Task: estimate the HSE06 hybrid DFT result for TiAlO3 in R-3 (+1% biaxial strain in the (0001) plane).
Answer: highest spin moment of any atom 0.862 μB

Task: estimate the DFT (PBEsol) result for Co₄P₆N₁₂S in I-43m, #217 (remark: not the ground state).
Answer: highest spin moment of any atom 2.278 μB

Q: What does r2SCAN+rVV10 give for C₁₂H₁₄MnN₄O₁₄ in P-1, #2?
A: The highest spin moment of any atom is 4.030 μB.

Q: What does r2SCAN meta-GGA give for nickel(II) titanate (NiTiO₃) in R32, #155 (-4.5% biaxial strain parallel to (0001), zero out-of-plane strain) (remark: not the ground state)?
A: The highest spin moment of any atom is 1.594 μB, the strain energy per atom is 70.58 meV atom⁻¹ and the average in-plane stress (σxx + σyy)/2 (tensile > 0) is -26.95 GPa.
In the lab, unstrained NiTiO3 (R-3) shows an ordered moment of 2.25 μB (powder, for Ni, neutron diffraction).

Task: estimate the HLE16 result for BaAuNiF6 in C2.
Answer: highest spin moment of any atom 1.617 μB

Q: What does PBE+U give for Mn₂La₂BaO₇ in Cmcm, #63?
A: The highest spin moment of any atom is 3.990 μB.

Q: What does HSE06 hybrid DFT give for TiCsS₂ in R3m, #160?
A: The highest spin moment of any atom is 0.890 μB.

Q: What does DFT (PBEsol) give for Na2AuCoO4 in Pm (+2% biaxial strain in the (100) plane)?
A: The highest spin moment of any atom is 1.498 μB, the strain energy per atom is 2.697 meV atom⁻¹ and the average in-plane stress (σxx + σyy)/2 (tensile > 0) is 1.750 GPa.